1. Tl4V2O7 (P-3m1), (10-10) surface, 15.8 Å film: HSE03 electron affinity χ 2.78 eV
2. WMoSe4 (Pmma): DFT-LDA calculated energy band gap 0.71 eV [experiment: Mo0.5W0.5Se2 (monolayer, P63/mmc): optical gap = 1.65 eV (monolayer, 12 K, photoluminescence)]
3. GaAl5AsP5 (Pmm2): DFT (PBE) formation energy -0.57 eV per atom
4. Ga3Se2S (Cm), sheet, 2 layers: DFT-LDA (remark: doubtful) electron affinity χ 4.45 eV
5. ZrCuSiAs(100) surface (P4/nmm), 7.3 Å slab: DFT-LDA mean density of states in a window of roughly ±0.2 eV centred on E_F 0.513 states/eV per atom
6. FeNiB2 (Amm2), (010) surface, 7.1 Å film: DFT (PBEsol) work function φ 4.81 eV
7. Ta3NbC4 (Pm-3m), neutral Nb vacancy, 32-atom host supercell: DFT (PBE) (remark: doubtful: the k-mesh, or the interpolation on it, may be too coarse) mean density of states in a window of roughly ±0.4 eV centred on E_F 0.331 states/eV per atom
8. MgCdCl4 (C2/m): HSE06@PBE calculated smallest direct gap 5.450 eV
9. Ta2O5 (Cmmm), (010) surface, 6.5 Å film: DFT (PBEsol) average nearest-neighbor distance ⟨d_NN⟩ 1.927 angstrom, film thickness measured between the outermost atomic centers 4.523 angstrom, smallest interatomic separation 1.879 angstrom
10. Mg3Cu5(010) surface (Amm2), 17.9 Å slab: DFT-LDA work function φ 4.41 eV
11. rutile-type SiO2(110) surface, 12.0 Å slab: HSE06@PBE electron affinity χ 3.48 eV [experiment: SiO2 (amorphous): electron affinity = 0.9 eV (300 K, approximate)]
12. Ru (Fm-3m), neutral N interstitial, 27 atoms per supercell, pure elements as reference: DFT (PBE) (remark: doubtful: it includes the strain energy of another functional's geometry) formation energy E_f 1.08 eV
13. HfWCGe (R3m), B substituting for C, 1 in 7: DFT (PBEsol) ΔE_sub 0.08 eV
14. Zr2Ga(100) surface (I4/mcm), 9.9 Å slab: optB88-vdW (remark: doubtful: it includes the strain energy of another functional's geometry) specific surface energy 2.22 J m-2
15. Hf2GeN4 (Imma): DFT (PBE) mean atomic volume 12.6 Å³ per atom
16. Sn4S5Se2Te (Cm), neutral S vacancy (site 4 of 4), 24-atom cell, from the pure elements: PBE+D3(BJ) (remark: doubtful: it includes the strain energy of another functional's geometry) formation energy E_f 1.48 eV
17. In3PAs2 (P3m1), (11-20) surface, 8.5 Å film: HSEsol calculated energy band gap 1.64 eV [experiment: bulk In3PAs2 (alloy, F-43m): band gap = 0.7 eV (0 K, transmission edge and photoluminescence)]
18. NiSiAs(110) surface (F-43m), 3.9 Å slab: r2SCAN meta-GGA mean density of states in a window of roughly ±0.2 eV centred on E_F 0.666 states/eV per atom
19. beta-Ge3N4(0001) surface, 7.7 Å slab: PBEsol+D3 (remark: doubtful: it includes the strain energy of another functional's geometry) specific surface energy 2.36 J m-2
20. NbW (P21/m): DFT-LDA mean density of states in a window of roughly ±0.2 eV centred on E_F 0.649 states/eV per atom
21. In5AlN6(10-10) surface (P31m), 5.2 Å slab: DFT (PBEsol) average nearest-neighbor distance ⟨d_NN⟩ 2.013 angstrom, film thickness measured between the outermost atomic centers 3.698 angstrom, smallest interatomic separation 1.911 angstrom
22. Ca3La3Pb2 (R-3m): DFT (PBEsol) lattice parameter along the a axis 6.974 angstrom, cell length c 17.86 angstrom, density ρ 6.300 g/cm³, average nearest-neighbor distance ⟨d_NN⟩ 3.487 angstrom, average bond length from Pb to its 12 closest atoms 3.540 angstrom
23. TlSe-type TlInSe2(101) surface, 7.8 Å slab: DFT (PBE) (remark: doubtful: it includes the strain energy of another functional's geometry) specific surface energy 0.37 J m-2
24. Hf2SiAs3 (P-4m2), Pb replacing As (8-fold site), 1 of 12 replaced: rev-vdW-DF2 (remark: doubtful: it includes the strain energy of another functional's geometry) ΔE_sub 2.57 eV
25. Ni2GeSi (P21/m), (010) surface, 5.1 Å film: RPBE (remark: doubtful: it includes the strain energy of another functional's geometry) specific surface energy 1.51 J m-2
26. WMoO6 (P4mm): DFT (PBEsol) calculated energy band gap 0.16 eV
27. SiGe3O8 (P-4m2): MACE-MPA-0 (machine-learned potential) mean atomic volume 20.2 Å³ per atom
28. ThCr2Si2-type SrCo2P2(101) surface, 3.5 Å slab: DFT (PBEsol) specific surface energy 1.39 J m-2
29. MgGeN2 (P3m1): PBEsol+D3 formation energy -0.66 eV per atom
30. ThAg2(10-11) surface (P6/mmm), 10.3 Å slab: DFT (PBEsol) work function φ 3.60 eV
31. CuCdHf2O6 (R3): DFT (PBEsol) formation energy -2.40 eV per atom
32. Rh3Al (P63/mmc), (0001) surface, 6.5 Å film: BLYP (remark: doubtful: it includes the strain energy of another functional's geometry) specific surface energy 1.22 J m-2